First-principles data

HSE06 run on Zr2WTi2C5 (space group R-3m) finished: density of states within about 0.4 eV of the Fermi level = 0.172 states/eV per atom
r2SCAN run on Cu4AgNi5Sb2 (space group #8) finished: density of states within about 0.4 eV of the Fermi level = 0.513 states/eV per atom
PBEsol run on Nb10Ta (space group #12), +1% biaxial strain in the (001) plane finished: density of states within about 0.4 eV of the Fermi level = 1.382 states/eV per atom, energy relative to the unstrained cell = 1.721 meV/atom, mean in-plane stress, positive in tension = 1.860 GPa
PBEsol run on Mn3Nb2Ta (space group #139), I4/mmm order with 56% unlike pairs finished: density of states within about 0.4 eV of the Fermi level = 0.459 states/eV per atom, energy relative to the P4/mmm order = 0.337 meV/atom
PBEsol run on PbTa5Ge6 (space group Cmmm) finished: density of states within about 0.4 eV of the Fermi level = 0.560 states/eV per atom
r2SCAN run on Pt3NiZr4Ge4 (space group #6), +3% uniaxial strain along [010] finished: density of states within about 0.4 eV of the Fermi level = 0.326 states/eV per atom, energy relative to the unstrained cell = 8.636 meV/atom, uniaxial stress, positive in tension = 5.567 GPa
optB88-vdW run on TiTa2Si3C6 (space group #156) finished: density of states within about 0.4 eV of the Fermi level = 0.309 states/eV per atom
PBEsol run on PdPtRhW (space group #99) finished: density of states within about 0.4 eV of the Fermi level = 0.810 states/eV per atom
HSE06 run on Cu2Cr (space group #139), on the lattice of CrAu2 finished: density of states within about 0.4 eV of the Fermi level = 0.291 states/eV per atom, largest spin moment on one atom = 4.169 μB
SG4 run on CuInS (space group #166) (remark: doubtful: the average over energy may be far from the value at the Fermi level itself, and can even change the other way) finished: density of states within about 0.4 eV of the Fermi level = 0.291 states/eV per atom
LDA run on AuCu3-type Al3Pu finished: density of states within about 0.4 eV of the Fermi level = 1.072 states/eV per atom, largest spin moment on one atom = 4.741 μB
PBEsol run on pyrochlore yttrium ruthenate finished: density of states within about 0.4 eV of the Fermi level = 0.698 states/eV per atom, spin polarisation near the Fermi level = -13.61 %, largest spin moment on one atom = 0.216 μB [experiment: ordered moment 1.36 μB (cubic pyrochlore, for Ru, neutron powder diffraction)]
r²SCAN+SOC run on NiCr5Nb6 (space group #71), -3.6% uniaxial strain along [001] finished: density of states within about 0.4 eV of the Fermi level = 0.898 states/eV per atom
HSE06+D3(BJ) run on Bi4InSe7 (space group #164), -2% biaxial strain in the (0001) plane (remark: doubtful: the average over energy may be far from the value at the Fermi level itself, and can even change the other way) finished: density of states within about 0.4 eV of the Fermi level = 0.217 states/eV per atom
BEEF-vdW run on Ti4CdCaO8 (space group #38) finished: density of states within about 0.4 eV of the Fermi level = 0.461 states/eV per atom
r2SCAN run on Nb6Au7 (space group R-3m), on the lattice of Nb6Ni7 finished: density of states within about 0.4 eV of the Fermi level = 0.680 states/eV per atom
HISS run on CaCu2O3 (space group Pmmn), +1.5% uniaxial strain along [100] finished: density of states within about 0.4 eV of the Fermi level = 0.192 states/eV per atom, energy relative to the unstrained cell = 1.390 meV/atom, uniaxial stress, positive in tension = 2.544 GPa
PBEsol run on MnNi2Bi3S6 (space group C2/m) finished: density of states within about 0.4 eV of the Fermi level = 0.645 states/eV per atom, spin polarisation near the Fermi level = -26.10 %, largest spin moment on one atom = 2.135 μB
rMS-RPBEl run on TaNb2Ni2Al7 (space group Cm) finished: density of states within about 0.4 eV of the Fermi level = 0.596 states/eV per atom
PBEsol run on WNb11 (space group #71), at 5 GPa finished: density of states within about 0.4 eV of the Fermi level = 1.268 states/eV per atom
r2SCAN run on Sn6Mn (space group #63), at 1 GPa finished: density of states within about 0.4 eV of the Fermi level = 0.525 states/eV per atom, spin polarisation near the Fermi level = -6.52 %, largest spin moment on one atom = 3.856 μB
LDA run on Al4Cu2MoNb (space group #5) finished: density of states within about 0.4 eV of the Fermi level = 0.620 states/eV per atom
r2SCAN run on Cu2Ni9Fe (space group #123), +2.4% uniaxial strain along [001], other dimensions held finished: density of states within about 0.4 eV of the Fermi level = 0.917 states/eV per atom, spin polarisation near the Fermi level = -65.47 %, largest spin moment on one atom = 3.154 μB, energy relative to the unstrained cell = 4.502 meV/atom, uniaxial stress, positive in tension = 5.883 GPa
GFN1-xTB (tight binding) run on Pt3Ti2S3Se7 (space group #156), at 1 GPa finished: density of states within about 0.4 eV of the Fermi level = 0.914 states/eV per atom